Calculations on frankdicksonite (barium fluoride) (on the r2SCAN+D4 structure) with DFT-r2SCAN yield an ε$_{∞}$ of 2.28. Measurements on BaF2 (Fm-3m) find an electronic permittivity of 2.18.
Calculations on barium zinc pyrophosphate (BaZnP$_{2}$O$_{7}$) [P$\bar{1}$, triclinic] with DFT-PBE yield an ε$_{s}$ of 10.1.
Calculations on YbAs [Fm-3m] with SCAN yield a V/N of 23.6 Å³/atom. Experiment gives it a volume of 23.12 Å³/atom (diffraction).
With PBE0, we obtain for CsCdAuS$_{2}$ [Cmme, orthorhombic] a V/N of 29.5 Å³/atom. In the lab, it shows a volume of 27.93 Å³/atom (diffraction).